{"formula": "VTiCN", "sg": "R3m", "xc": "SevenNet-l3i5 (machine-learned potential)", "remark": "without LO-TO splitting", "ω_max(Γ) [cm^-1]": 648}
{"formula": "monoclinic lead dioxide (PbO2)", "sg": "C2/m", "case": "uniaxial strain ∥ [010]: +2%", "xc": "PBEsol", "remark": "without LO-TO splitting", "ω_max(Γ) [cm^-1]": 606, "lab value": "unstrained PbO2 (P42/mnm): highest zone-centre phonon 653 cm⁻¹ (Raman)"}
{"formula": "orthorhombic SnGe2", "sg": "Imm2", "xc": "r2SCAN", "remark": "without LO-TO splitting", "ω_max(Γ) [cm^-1]": 269}
{"formula": "Ge3Si", "sg": "Pmma", "xc": "LDA", "remark": "without LO-TO splitting", "ω_max(Γ) [cm^-1]": 406}
{"formula": "Cs2PoI6", "sg": "I4/m", "xc": "PBEsol", "remark": "without LO-TO splitting", "ω_max(Γ) [cm^-1]": 140}
{"formula": "tetragonal Co3Ge", "sg": "I4/mmm", "xc": "CHGNet 0.3.0 (machine-learned potential)", "remark": "without LO-TO splitting", "ω_max(Γ) [cm^-1]": 148}
{"formula": "monoclinic ZrTi2O6", "sg": "Cm", "xc": "PBEsol", "remark": "without LO-TO splitting", "ω_max(Γ) [cm^-1]": 791}
{"formula": "tetragonal Nb2MoRu4Ir", "sg": "P4/mmm", "xc": "PBEsol", "remark": "without LO-TO splitting", "ω_max(Γ) [cm^-1]": 252}
{"formula": "L21 Co2FeAl", "case": "(001) plane strained biaxially by -3%", "xc": "HSE06", "remark": "without LO-TO splitting", "ω_max(Γ) [cm^-1]": 372}
{"formula": "rhombohedral TaMo6", "sg": "R-3m", "xc": "HSE06", "remark": "without LO-TO splitting", "ω_max(Γ) [cm^-1]": 244}
{"formula": "cubic MoNiCuAl", "sg": "F-43m", "xc": "EAM (force field)", "remark": "without LO-TO splitting", "ω_max(Γ) [cm^-1]": 268}
{"formula": "cubic As3BN4", "sg": "P-43m", "case": "in the In3BN4 lattice", "xc": "rev-vdW-DF2", "remark": "without LO-TO splitting", "ω_max(Γ) [cm^-1]": 687}